Calculated properties

## Pb5S2Te3 [C2/m], Se-on-Te substitution (site 1 of 2), on 1 of 9 sublattice sites
WC results
remark: doubtful: it includes the strain energy of another functional's geometry
energy of substitution: -0.32 eV

## Ta2MoGe2Si4 [C2]
MACE-MPA-0 (machine-learned potential) results
volume: 14.6 A^3/atom

## TiSn3S4Te4 [C2/m], neutral Te self-interstitial, 36-site supercell
LDA results
N(E) within ~0.4 eV of EF: 0.429 states/eV per atom

## GaAl2N2P [Cm]
LDA results
remark: doubtful: it includes the strain energy of another functional's geometry
formation enthalpy: -0.79 eV per atom

## 2H-YCuO2 [P6_3/mmc], Co-on-Cu substitution, on 1 of 8 sublattice sites
DD-r²SCANH results
theoretical maximum gap around the Fermi energy: 3.476 eV
theoretical occupied-unoccupied gap: 3.476 eV
M_tot per cell: 2 Bohr magnetons
highest spin moment of any atom: 2.026 Bohr magnetons
lab value: undoped YCuO2 (phase not stated): optical gap = 3.5 eV

## Hf2O, (001)-oriented film, ~8 Å thick, outermost Hf replaced by Ti
HSE06 results
theoretical E_gap: 0.00 eV

## Sc5In3N8 [P2/m], neutral Sc-site vacancy (site 2 of 4), 32-site supercell
HSE06 results
theoretical maximum gap around the Fermi energy: 2.694 eV
theoretical occupied-unoccupied gap: 0.000 eV

## BaSrNiPtPb6 [Amm2]
GGA-PBEsol results
volume: 27.9 A^3/atom

## ZnCuMo2O8 [P-1]
GGA-PBEsol results
formation enthalpy: -1.67 eV per atom

## Be6NiZn [R-3m], (11-20) surface, 9.2 Å film
r²SCAN+rVV10 results
WF: 5.12 eV

## beta-dialuminium titanium pentaoxide
PBEsol+DMFT results
maximum PM-phase persistent d-shell moment: 0.030 Bohr magnetons
maximum equal-time d-shell moment: 1.171 Bohr magnetons

## Cd4SSe3 [Pm]
HSE06 results
theoretical maximum gap around the Fermi energy: 1.630 eV
theoretical occupied-unoccupied gap: 1.630 eV

## Li4CuNCl2 (100) [Immm], film thickness 9.0 Å
PBEsol+U results
ionization energy: 3.24 eV

## BaZrF6 [Cmme], (110) surface, 9.5 Å film
r²SCAN results
E_vac − E_CBM: 1.85 eV

## B1 yttrium monotelluride
HSE06 results
bulk modulus B: 67 GPa
lab value: bulk modulus = 67 GPa (powder, high-pressure energy-dispersive XRD)

## YCuSi (11-20) [P6_3/mmc], film thickness 4.1 Å
LDA results
E_vac − E_CBM: 3.94 eV